DFT results

formula; symmetry; case; functional; remark; volume [Å³ per atom]; lab value
Sb; P63/mmc; -; PBE; -; 30.2; volume = 25.11 Å³/atom (diffraction)
aluminium diboride; P6/mmm; -; SevenNet-0 (machine-learned potential); -; 8.6; -
Li12Mn4SO11; Amm2; -; PBEsol; not the ground state; 10.5; -
In3AsSb2; I-4m2; -; SCAN; -; 32.4; -
ordered TiGaSn0.5Ge0.5; P4mm; -2.4% biaxial strain parallel to (001); PBEsol; -; 17.0; -
body-centered cubic wolfram; -; +0.75% biaxial strain parallel to (110); PBE; -; 16.3; unstrained W (Im-3m): volume = 15.85 Å³/atom (298 K, diffraction)
monoclinic BaBiO3; C2/m; -; PBEsol; -; 16.5; volume = 16.51 Å³/atom (diffraction)
fluorite-type cobalt disilicide; Fm-3m; -; PBE; -; 12.9; volume = 12.87 Å³/atom (diffraction)
CsTlNb2O7; P4/mmm; at 2 GPa; PBEsol; -; 15.0; -
simple cubic arsenic; -; -; RPBE+D3; -; 20.0; As (R-3m): volume = 21.52 Å³/atom (299 K, diffraction)
zirconium(IV) silicate; F-43m; -; SevenNet-0 (machine-learned potential); -; 24.0; ZrSiO4 (I41/amd): volume = 10.93 Å³/atom (diffraction)
K2AuTlI6; P4/mmm; -; PBE; -; 44.2; -
TiTaNbC3; P-3m1; at 8 GPa; SevenNet-0 (machine-learned potential); -; 10.7; -
K3TaNb2O9; Cm; -; SevenNet-0 (machine-learned potential); -; 13.5; -
SnSi6C3; Cm; -; GFN1-xTB (tight binding); -; 14.3; -
InB3P4; R3m; at 3 GPa; MACE-MPA-0 (machine-learned potential); -; 14.0; -